Simulation summary

When AgMg2AlS4 (space group I-42m) is calculated with r²SCAN, the theoretical E_gap is 2.96 eV. We ran r²SCAN on BaGeTeO6 (space group P312) and found that its theoretical E_gap is 3.93 eV. We ran HSE06 on the copper nickel sulfide CuNi7S16 (space group R-3) and found that its theoretical E_gap is 0.00 eV. We ran G0W0 with spin-orbit coupling on Ga2Si2O7 (space group P21/c) and found that its theoretical E_gap is 7.10 eV. We ran HSE06 on In4GeS4 (space group Pa-3) and found that its theoretical E_gap is 2.01 eV. We ran r2SCAN+rVV10 on LiGaPo2 (space group I-42d) and found that its theoretical E_gap is 1.12 eV. We ran HSE06 on KPaO3 (space group Pm-3m) and found that its theoretical E_gap is 5.02 eV. When CaPdTeO6 (space group P-31c) is calculated with HSE06 with spin-orbit coupling, the theoretical E_gap is 3.59 eV. When Bi3O2Se3 (space group I4/mmm) is calculated with HSE06, the theoretical E_gap is 0.89 eV. When Zr4BN (space group R-3m) is calculated with r²SCAN, the theoretical E_gap is 0.00 eV. When Rb2SnSi3O9 (space group P63/m) is calculated with HSE06, the theoretical E_gap is 6.03 eV. We ran HSE06+D3 on Ag2MgGeTe4 (space group I-42m) and found that its theoretical E_gap is 0.92 eV. We ran HSE06 on the barium platinum germanide Ba2Pt4Ge5 (space group Cmcm) and found that its theoretical E_gap is 0.00 eV. We ran r2SCAN+rVV10 on inverse trirutile Cr2WO6 (space group P42/mnm) and found that its theoretical E_gap is 1.16 eV. When Ba24Bi15O60(NO4) (space group R3m) is calculated with HSE06, the theoretical E_gap is 2.08 eV. We ran r²SCAN on the Ta-Nb-Ru compound Ta4Nb4Ru (space group C2/m) and found that its theoretical E_gap is 0.00 eV. When the palladium indium antimonide PdIn31Sb32 (space group P-43m) is calculated with r2SCAN+rVV10, the theoretical E_gap is 0.00 eV. When the yttrium iridium germanide Y2Ir2Ge (space group C2/c) is calculated with r²SCAN, the theoretical E_gap is 0.00 eV. When the zinc manganese telluride ZnMnTe2 (space group R3m) is calculated with HSE06, the theoretical E_gap is 2.32 eV. In experiments on ZnMnTe2 (alloy, F-43m), the optical gap is 2.0 eV (UV-vis-NIR absorption edge). We ran HSE06 on CuAl3As2Se2 (space group P-4m2) and found that its theoretical E_gap is 2.02 eV. We ran r2SCAN+rVV10 on delafossite CuAlO2 (space group R-3m) and found that its theoretical E_gap is 2.26 eV. When M-fergusonite LuNbO4 is calculated with HSE06, the theoretical E_gap is 5.30 eV. When ordered ZnSe0.8S0.2 (space group R3m) is calculated with G0W0 with spin-orbit coupling, the theoretical E_gap is 2.69 eV. Measurements on ZnSe0.8S0.2 (P63mc) find a band gap of 2.84 eV (nanostructure, UV-vis absorption edge). When the manganese chromium oxide MnCr2O8 (space group C2/m) is calculated with HSE06, the theoretical E_gap is 2.64 eV.